Calculated properties

HgBe2SeTe2 [C222] | hybrid DFT (HSE06) (remark: doubtful) | calculated minimum direct energy gap 1.177 eV
Na2FeC5N6H4O3 [Pnnm] | DFT (LDA) | calculated minimum direct energy gap 2.297 eV [measured: optical gap 2.5 eV (single crystal, along c, 100 K, polarized absorption)]
Zr<sub>2</sub>Pt<sub>2</sub>S<sub>7</sub>Se [Cm, No. 8], at p = 4 GPa | HSE12s | calculated minimum direct energy gap 1.657 eV
Bi2Sb2STe5 [R3m] | rSCAN | calculated minimum direct energy gap 0.591 eV
MgHg<sub>2</sub>Zn<sub>2</sub>S<sub>5</sub> [C222<sub>1</sub>, No. 20] | HSE12s | calculated minimum direct energy gap 1.840 eV
B<sub>6</sub>PBi<sub>3</sub>Sb<sub>2</sub> [P3m1, No. 156], ε_[1-100] = +1.6%, uniaxial | hybrid DFT (HSE06) | calculated minimum direct energy gap 0.441 eV | ΔE vs. the undeformed cell 2.808 meV atom⁻¹ | uniaxial stress (tension positive) 3.264 GPa
Au<sub>2</sub>ZnSiSe<sub>4</sub> [Pmn2<sub>1</sub>, No. 31], ε_[001] = -1%, uniaxial | hybrid DFT (HSE06) | calculated minimum direct energy gap 1.873 eV
MgPb<sub>3</sub>TeS<sub>2</sub>Se [P1, No. 1], at p = 1.5 GPa | hybrid DFT (HSE06) | calculated minimum direct energy gap 1.536 eV | hole effective mass (harmonic mean over directions) 0.250 m_0
Rb<sub>4</sub>Te<sub>3</sub>Se [Pm, No. 6], biaxially strained by +3% in the (001) plane, cell otherwise fixed | WC | calculated minimum direct energy gap 0.971 eV
MgZn<sub>4</sub>STe<sub>4</sub> [I-4m2, No. 119] | HSEsol | calculated minimum direct energy gap 2.076 eV
carbon disulfide [P4<sub>2</sub>/mnm, No. 136] | GW (G0W0 from r2SCAN) | calculated minimum direct energy gap 5.526 eV
KSrSiO<sub>3</sub>F [P-6m2, No. 187] | B3LYP | calculated minimum direct energy gap 4.860 eV
Bi2O2Te [I4/mmm] | hybrid DFT (HSE06) | calculated minimum direct energy gap 1.734 eV
MgCd<sub>3</sub>SeTe<sub>3</sub> [P3m1, No. 156], biaxially strained by -3.6% in the (0001) plane, cell otherwise fixed | HSEsol | calculated minimum direct energy gap 1.329 eV | median energy of optical excitations 5.519 eV
Ba<sub>4</sub>Te<sub>3</sub>S [Pm-3m, No. 221] | HSE06@PBE | calculated minimum direct energy gap 2.387 eV
cesium titanium iodide [Fm-3m, No. 225] | DFT (r2SCAN) | calculated minimum direct energy gap 1.119 eV
InGa<sub>3</sub>Tl<sub>4</sub>Se<sub>8</sub> [P3m1, No. 156], biaxially strained by +1% in the (0001) plane, cell otherwise fixed | HSE06+D3(BJ) | calculated minimum direct energy gap 0.366 eV
barium aluminate [P6<sub>3</sub>22, No. 182], ε_[0001] = +1.2%, uniaxial | hybrid DFT (HSE06) | calculated minimum direct energy gap 5.769 eV | ΔE vs. the undeformed cell 1.260 meV atom⁻¹ | uniaxial stress (tension positive) 2.369 GPa [measured: BaAl2O4 (P63): optical gap 6.5 eV (roughly, at 10 K, by ultraviolet excitation spectroscopy, on a powder)]
sulfur dioxide [Aea2, No. 41] | PBE0-1/3 | calculated minimum direct energy gap 6.510 eV
C<sub>5</sub>FeO<sub>5</sub> [C2/c, No. 15], at p = 1.5 GPa | HSE06+D3(BJ) | calculated minimum direct energy gap 4.807 eV
MgPb<sub>4</sub>S<sub>5</sub> [R-3m, No. 166] | r2SCANh | calculated minimum direct energy gap 1.292 eV
CI<sub>3</sub>F [Pnma, No. 62] | PBEsol0 | calculated minimum direct energy gap 3.567 eV
KAgC<sub>2</sub>N<sub>2</sub> [R-3m, No. 166] | DFT (LDA) | calculated minimum direct energy gap 2.879 eV
In<sub>7</sub>AlSb<sub>8</sub> [Amm2, No. 38], ε_[010] = -1%, uniaxial | hybrid DFT (HSE06) | calculated minimum direct energy gap 0.503 eV | ΔE vs. the undeformed cell 0.721 meV atom⁻¹ | uniaxial stress (tension positive) -0.677 GPa